At the HSE06 level, Ga2GeO5 (P-1) shows a theoretical direct band gap of 4.76 eV.
According to r2SCAN, Bi2 Se5 Sr2 (P-3m1, No. 164) has a V/N of 30.6 Å3/atom.
According to r2SCAN+rVV10, Ga2 S1 Si1 (P-3m1, No. 164) has a D_calc of 3.90 g/cm³, a formation energy with respect to competing phases of 172 meV/atom, a cohesive energy of 3.70 eV atom⁻¹ and a DOS(EF) of 0.17 per eV per atom.
According to diffusion Monte Carlo on cohesion (with LDA's fixed nodes), SrCaP2 (P-62m) has a diffusion Monte Carlo cohesive energy of 3.72 eV atom⁻¹.
At the a learned potential, harmonic, on a structure that the potential relaxed and DFT didn't level, C40 VSi2 shows a frequency of the softest zone-centre optic mode with a machine-learning interatomic potential (negative when imaginary) of 154 cm-1, a MLIP highest zone-center phonon frequency without the non-analytical correction of 427 cm-1, a MLIP-predicted frequency of the softest cell-doubling mode (negative for an unstable mode) of 115 cm-1, a most negative phonon frequency (MLIP, 0 if no imaginary modes) of 0 cm-1, a maximum phonon frequency (machine-learning potential) of 465 cm-1 and a first moment of the normalised phonon DOS from a machine-learned potential of 304 cm-1.
At the r2SCAN level, Cu2 Ge1 Se1 Te2 (Imm2, No. 44) shows a net magnetization of 0.00 μB/atom.
At the r2SCAN level, SrTe3O8 (P42/m) shows a V/N of 13.3 Å3/atom. Experimentally, it has a volume of 13.15 Å³/atom (295 K, diffraction).
At the HSE06 level, AlGeS (Cmcm) shows a theoretical Eg of 0.84 eV.
At the r2SCAN level, Co1 Te1 Y4 (R3m, No. 160) shows a largest atom-resolved magnetic moment of 1.14 μ_B, a μ_0M_s of 0.00 T, a spin polarization ratio at the Fermi energy (absolute value) of 1 % and a FM stabilisation energy against the most favourable competing order of -20 meV per magnetic atom.
According to r2SCAN, Fe6CoGe (R3m) has a net magnetization of 2.15 μB/atom.
According to r2SCAN, HfZrN (P3m1) has a net magnetization of 0.07 μB/atom.
According to AMSET (on r2SCAN's bands), Pb1 S3 Zr1 (Pnma, No. 62) has an electron mobility in the cell of 15.5 cm² V⁻¹ s⁻¹ and a μp in the cell of 14.2 cm² V⁻¹ s⁻¹.
According to r2SCAN+U fit to orders, O7 V4 (P-1, No. 2) (transition: Curie) has a mean-field estimate of the Curie point from Jij fitted to spin-configuration energies of 244 K, a Curie–Weiss temperature ΘCW from exchange parameters fitted to magnetic orderings of 156 K, a spin-wave bandwidth (total-energy mapping method) of 203 meV and a spin wave stiffness coefficient from exchange constants fitted to spin configurations of 122 meV Å². As measured, O7 V4 (P-1) has a Curie-Weiss temperature of -20 K (fit above the metal-insulator transition).
At the r2SCAN+U level, åkermanite-type Ba2CoGe2O7 shows a largest atom-resolved magnetic moment of 2.52 μ_B, a μ_0M_s of 0.00 T and a FM stabilisation energy against the most favourable competing order of -3 meV per magnetic atom. In the lab, Ba2CoGe2O7 (P-421m) shows an ordered moment of 2.81 μB (for Co, extrapolated to 0 K, by neutron diffraction, on a single crystal) and a saturation moment per atom of 0.2583 μB (in a saturating field, along c, 0.5 K, pulsed-field magnetization).
According to r2SCAN+U, CaCu2V2O8 (P21/c) has a V/N of 13.0 Å3/atom.
According to r2SCAN, La1 P1 S1(101) surface (Pnma, No. 62) has a surface energy γ of 0.60 J/m2.